Simulation summary

## TiTaWMo (space group Pm)
PBEsol+DMFT results
long-time d-shell moment in the paramagnet (maximum over sites): 0.174 μB
largest instantaneous d-shell magnetic moment: 1.739 μB
ratio of the quasiparticle effective mass to the band mass: 1.094

## GeAs2S2Te2 (space group R3m, rhombohedral)
rVV10 results
remark: without LO-TO splitting
ω_max(Γ): 254 cm-1

## CuC2NH2Br (space group P-1, triclinic)
rev-vdW-DF2 results
average volume per atom: 13.6 Å^3/atom
observed: volume = 13.89 Å³/atom (120 K, diffraction)

## InGa2B2Sb5 (space group R3m, rhombohedral)
GGA-PBEsol results
average volume per atom: 25.1 Å^3/atom

## CdZn2Te3 (space group P3m1, trigonal)
GGA-PBEsol results
wavenumber of the lowest-lying optical phonon at the Brillouin zone centre (negative if imaginary): 21.71 cm-1
isotropic average of the lattice thermal conductivity tensor at 300 K: 4.726 W/m·K
in-plane (⊥ c) lattice thermal conductivity at 300 K: 5.181 W/m·K
average lattice thermal conductivity of the isotopically pure crystal at 300 K: 4.840 W/m·K

## YGeNO2 (space group Imma, orthorhombic)
TASK results
hole effective mass mh* harmonically averaged over directions: 0.818 m_0

## MgZrNi2 (space group P4/mmm, tetragonal)
HSE06 results
bulk modulus B: 92 GPa

## AlBN2 (space group P-4m2, tetragonal)
GGA-PBEsol results
average volume per atom: 8.0 Å^3/atom

## zircon lutetium vanadate, uniaxial [110] strain of -1%
GGA-PBEsol results
εs: 12.1

## ordered Ti2CSi0.5Sn0.5 (space group P-6m2, hexagonal)
r²SCAN-L results
calculated VBM–CBM gap: 0.00 eV

## Nb8Cu2AlIn (space group P422)
HSE06 results
calculated VBM–CBM gap: 0.00 eV

## Ir2Cu2Ni (space group C2/m)
AM05 results
DOS near EF (about ±0.2 eV): 0.920 states/eV per atom
highest spin moment of any atom: 0.079 μB

## TeSe3 (space group R-3c, rhombohedral)
PET-OMat-S (machine-learned potential) results
average volume per atom: 25.2 Å^3/atom

## ordered Ba0.5Ca2.5SrTa2O9 (space group P-6, hexagonal)
GGA-PBEsol results
θD from elastic constants: 383.2 K

## SrTi2Ir3 (space group P4/mmm, tetragonal)
HSE06 results
average volume per atom: 17.2 Å^3/atom

## CaNbSbO6 (space group Cm, monoclinic)
MACE-MPA-0+D3(BJ) (machine-learned potential) results
average volume per atom: 14.1 Å^3/atom